## C14 Zn2Mg
r2SCAN results
modulus of elasticity in shear: 43 GPa
E: 109 GPa
lab value: shear modulus 32.6 GPa (single crystal, Hill average of measured single-crystal elastic constants), Young's modulus 68.65 GPa (hexagonal Laves, polycrystal)

## AuZn3AgO5 (space group #8)
r²SCAN, harmonic results
lowest zone-center optical phonon frequency from r2SCAN (imaginary modes shown as negative): 21 cm⁻¹
highest optical phonon frequency at the Gamma point calculated with r2SCAN without LO/TO splitting: 683 cm⁻¹
min. cell-doubling phonon freq. (r2SCAN, imaginary as negative): 13 cm⁻¹
most negative vibrational frequency with the r2SCAN meta-GGA (0 if all frequencies are real): 0 cm⁻¹
max. phonon freq. (r2SCAN): 689 cm⁻¹
mean phonon wavenumber at the r²SCAN level: 308 cm⁻¹